DFT results

crystal, symmetry, case, theory, result, experiment
rhombohedral Sc2InS, No. 166, +3% strain applied along the [1-100] axis, r2SCAN meta-GGA, length of lattice vector a 3.648 angstrom; cell length c 22.42 angstrom; density 4.647 g/cm^3; mean NN distance 2.681 angstrom; minimum first-shell distance around S 2.549 angstrom; longest S bond length in the first coordination shell 2.571 angstrom, -
SrNb6O16, Amm2, -, HSE06 hybrid DFT, length of lattice vector a 3.837 angstrom; b-axis lattice constant 10.35 angstrom; cell length c 14.80 angstrom; density 5.094 g/cm^3; mean NN distance 1.948 angstrom, "a = 3.954, b = 10.187, c = 14.786 Å (powder X-ray diffraction, on the paper's own axes)"
CuAgAl2Te4, P1, +1% biaxial strain in the (001) plane, HSE06 hybrid DFT, length of lattice vector a 7.627 angstrom; b-axis lattice constant 7.627 angstrom; cell length c 8.673 angstrom; density 5.142 g/cm^3; mean NN distance 2.608 angstrom; minimum first-shell distance around Al 2.523 angstrom, -
triclinic ZnCd4S4Se, No. 1, -1% strain applied along the [010] axis, HSE06 hybrid DFT, length of lattice vector a 5.870 angstrom; b-axis lattice constant 7.068 angstrom; cell length c 7.179 angstrom; density 4.824 g/cm^3; mean NN distance 2.461 angstrom; minimum first-shell distance around S 2.356 angstrom, -
tetragonal RbAgBr3, No. 87, -, GGA-PBEsol, length of lattice vector a 7.486 angstrom; cell length c 10.68 angstrom; density 4.804 g/cm^3; mean NN distance 2.812 angstrom; minimum first-shell distance around Rb 3.696 angstrom; longest Rb bond length in the first coordination shell 3.826 angstrom, -
monoclinic Ca3Cu3Ga6Sn2Si, No. 5, at a pressure of 6 GPa, r2SCAN meta-GGA, length of lattice vector a 5.780 angstrom; b-axis lattice constant 10.73 angstrom; cell length c 9.229 angstrom; density 6.063 g/cm^3; mean NN distance 2.580 angstrom; minimum first-shell distance around Ga 2.391 angstrom, -
rhombohedral SrGe2P2, No. 166, +0.75% strain applied along the [0001] axis, r2SCAN+rVV10, length of lattice vector a 3.872 angstrom; cell length c 25.34 angstrom; density 4.465 g/cm^3; mean NN distance 2.618 angstrom; minimum first-shell distance around Ge 2.514 angstrom; longest Ge bond length in the first coordination shell 2.514 angstrom, -
orthorhombic TaNb2WSe8, No. 25, -, r2SCAN+D3(BJ), length of lattice vector a 3.416 angstrom; b-axis lattice constant 12.92 angstrom; cell length c 5.927 angstrom; density 7.505 g/cm^3; mean NN distance 2.562 angstrom, -
hexagonal K2NaBi, No. 194, -, HSE06 hybrid DFT, length of lattice vector a 5.727 angstrom; cell length c 11.22 angstrom; density 3.231 g/cm^3; mean NN distance 3.496 angstrom, -
trigonal Sn3SeTe2, No. 164, -0.5% strain applied along the [0001] axis, r2SCAN meta-GGA, length of lattice vector a 4.434 angstrom; cell length c 10.74 angstrom; density 6.265 g/cm^3; mean NN distance 3.103 angstrom; minimum first-shell distance around Se 3.037 angstrom; longest Se bond length in the first coordination shell 3.037 angstrom, -
Cd3Zn2Se2Te3, R3m, -, r2SCAN meta-GGA, length of lattice vector a 4.389 angstrom; cell length c 53.87 angstrom; density 5.592 g/cm^3; mean NN distance 2.630 angstrom; minimum first-shell distance around Zn 2.452 angstrom; longest Zn bond length in the first coordination shell 2.672 angstrom, -
rhombohedral Sn2Ge2Si3, No. 160, (0001)-plane biaxial strain: +1.6%, r2SCAN meta-GGA, length of lattice vector a 4.189 angstrom; cell length c 70.36 angstrom; density 4.351 g/cm^3; mean NN distance 2.471 angstrom; minimum first-shell distance around Ge 2.389 angstrom; longest Ge bond length in the first coordination shell 2.641 angstrom, -
orthorhombic SrMg2Cu, No. 63, -, r2SCAN meta-GGA, length of lattice vector a 4.321 angstrom; b-axis lattice constant 11.31 angstrom; cell length c 8.273 angstrom; density 3.284 g/cm^3; mean NN distance 2.873 angstrom, -
tetragonal KNa2VO4, No. 121, -, HSE06 hybrid DFT, length of lattice vector a 5.728 angstrom; cell length c 7.462 angstrom; density 2.713 g/cm^3; mean NN distance 1.995 angstrom, -
Zr2PtNiSi4, Pm, -1.5% biaxial strain in the (100) plane, r2SCAN meta-GGA, length of lattice vector a 6.128 angstrom; b-axis lattice constant 3.010 angstrom; cell length c 6.779 angstrom; density 7.286 g/cm^3; mean NN distance 2.485 angstrom; minimum first-shell distance around Ni 2.367 angstrom, -
orthorhombic Nb2Ru3IrCo2, No. 25, -, r2SCAN meta-GGA, length of lattice vector a 3.798 angstrom; b-axis lattice constant 3.841 angstrom; cell length c 7.522 angstrom; density 12.09 g/cm^3; mean NN distance 2.637 angstrom; minimum first-shell distance around Ir 2.658 angstrom, -
monoclinic Sn2ZnO3, No. 11, -, r2SCAN+rVV10, length of lattice vector a 6.023 angstrom; b-axis lattice constant 3.967 angstrom; cell length c 8.716 angstrom; density 5.627 g/cm^3; mean NN distance 2.086 angstrom; β (conventional cell) 96.16 °, -
trigonal GaAlNSb, No. 156, -, r2SCAN meta-GGA, length of lattice vector a 3.691 angstrom; cell length c 6.473 angstrom; density 5.056 g/cm^3; mean NN distance 2.118 angstrom, -
Sr2WO4, I4/mmm, +1% biaxial strain in the (100) plane, r2SCAN meta-GGA, length of lattice vector a 3.918 angstrom; cell length c 13.07 angstrom; density 7.002 g/cm^3; mean NN distance 2.149 angstrom; minimum first-shell distance around W 1.959 angstrom; longest W bond length in the first coordination shell 2.124 angstrom, -
Nb2MoReSe8, P3m1, -2% biaxial strain in the (0001) plane, r2SCAN+rVV10, length of lattice vector a 3.340 angstrom; cell length c 25.75 angstrom; density 7.341 g/cm^3; mean NN distance 2.544 angstrom; minimum first-shell distance around Mo 2.533 angstrom; longest Mo bond length in the first coordination shell 2.538 angstrom, -
trigonal SnGeSSe3, No. 156, -, HSE06+D3, length of lattice vector a 3.655 angstrom; cell length c 24.92 angstrom; density 5.302 g/cm^3; mean NN distance 2.580 angstrom; minimum first-shell distance around S 2.483 angstrom; longest S bond length in the first coordination shell 2.564 angstrom, -
ZrSn2O6, P-31m, -, r2SCAN meta-GGA, length of lattice vector a 5.276 angstrom; cell length c 4.580 angstrom; density 6.387 g/cm^3; mean NN distance 2.078 angstrom, -
monoclinic VSnPtSe6, No. 8, in the ferromagnetic phase, rVV10, length of lattice vector a 19.96 angstrom; b-axis lattice constant 3.767 angstrom; cell length c 5.609 angstrom; density 6.604 g/cm^3; mean NN distance 2.575 angstrom; β (conventional cell) 91.33 °, -
triclinic C6H10Cl4N4Sn, No. 2, at a pressure of 1.5 GPa, HSE06+D3, length of lattice vector a 7.036 angstrom; b-axis lattice constant 7.289 angstrom; cell length c 6.973 angstrom; density 2.118 g/cm^3; mean NN distance 1.282 angstrom; average Sn-site bond length (4 nearest neighbors) 2.697 angstrom, -